First-principles data

hexagonal HfB$_2$; DFT (PBE); atomic volume 10.0 Å^3/atom [observed: volume 9.90 Å³/atom (diffraction)]
Mg3SbAs (space group C2/m); DFT (PBEsol); atomic volume 23.5 Å^3/atom
AlB2N2P (space group P3m1); DFT-LDA; atomic volume 9.3 Å^3/atom
trigonal AlBNP (space group P3m1, trigonal); DFT (PBEsol); atomic volume 11.4 Å^3/atom